Calculated properties

- InTlCs2Te2 (Pm, no. 6): GW (G0W0 from r2SCAN) theoretical Eg 1.98 eV
- orthorhombic perovskite potassium niobate, +2.4% biaxial (001) strain at constant perpendicular cell length: r²SCAN lowest zone-center optical phonon frequency (negative if imaginary) -218.4 cm^-1, one-third of the trace of the high-frequency dielectric tensor 4.770, long-wavelength index of refraction (isotropic average) 2.184 [lab value: unstrained KNbO3 (Amm2): electronic permittivity 4.69, refractive index 2.3]
- SrV2O6 (C2/m): HSE theoretical lowest direct bandgap 4.664 eV, G_Hill 22.48 GPa, Hill-averaged Young's modulus 57.27 GPa, Poisson's ratio (Hill) 0.274, longitudinal wave speed cL in a polycrystal 4.753 km/s, transverse acoustic velocity vT in polycrystalline form 2.653 km/s
- Cr3Si (Pm-3n): optB86b-vdW density of electronic states g(E) within roughly 0.2 eV on either side of the Fermi level 0.702 states/eV per atom
- InGaY2N4 (R3m): GGA-PBEsol lowest zone-center optical phonon frequency (negative if imaginary) 42.97 cm^-1
- Ir3PtGe2Si2 (Amm2, no. 38): HSE (remark: doubtful: it includes the strain energy of another functional's geometry) ΔHf -0.44 eV per atom
- ordered In0.5Al0.5Y2Zn (R-3m, no. 166): HISS density of electronic states g(E) within roughly 0.2 eV on either side of the Fermi level 0.423 states/eV per atom
- SrCrO4 (strontium chromate) (I41/amd, no. 141): PET-MAD-S 1.6 (machine-learned potential) K0 67 GPa
- PtLaN (P42/mmc, no. 131): HSE (remark: doubtful: it includes the strain energy of another functional's geometry) ΔHf -0.98 eV per atom
- chalcopyrite silver gallium selenide: PET-MAD-S 1.6 (machine-learned potential) (remark: without LO-TO splitting) top zone-centre optical mode 232 cm^-1 [lab value: highest zone-centre phonon 252 cm⁻¹ (by infrared spectroscopy)]
- Zn6Cu (Fm-3m, no. 225): vdW-DF-cx V/N 14.6 A^3/atom
- GaAuYLi (F-43m, no. 216): LDA hole effective mass (harmonic mean over directions) 0.300 m_e